C5H6Cl2HgI2N2 (P-1): theory against experiment

Volume
- calculated, r2SCAN+rVV10: 16.42 Å³/atom
- expt.: 16.75 Å³/atom (150 K, diffraction)